Calculated properties

[hybrid DFT (HSE06)] Ni2 Si2 Zr1 (space group I4/mmm), (100) in-plane biaxial strain of +1%: volume = 13.6 Å3/atom; vs lab value: unstrained Ni2 Si2 Zr1 (I4/mmm): volume 13.61 Å³/atom (diffraction)
[PET-MAD-S 1.6 (machine-learned potential)] Al4 As3 N2 Sb1 (space group I-4m2): volume = 17.9 Å3/atom
[DFT-PBEsol] Sn3 U1 (space group P4/mmm), (110) in-plane biaxial strain of +3%: volume = 24.6 Å3/atom; vs lab value: unstrained Sn3 U1 (Pm-3m): volume 24.75 Å³/atom (diffraction)
[hybrid DFT (HSE06)] Ag2 Ca3 Sn1 (space group P4/mmm): volume = 26.8 Å3/atom
[DFT (r2SCAN)] Sr3SnSe (space group Pm-3m): volume = 38.9 Å3/atom
[MACE-MPA-0 (machine-learned potential)] C4 V3 W1 (space group P4/mmm): volume = 9.4 Å3/atom
[rev-vdW-DF2] AlNbF8 (space group Amm2) (remark: doubtful: two programs disagree under rev-vdW-DF2): volume = 13.6 Å3/atom
[SevenNet-0 (machine-learned potential)] Mg4 Pb3 S6 Se1 (space group R3m): volume = 28.2 Å3/atom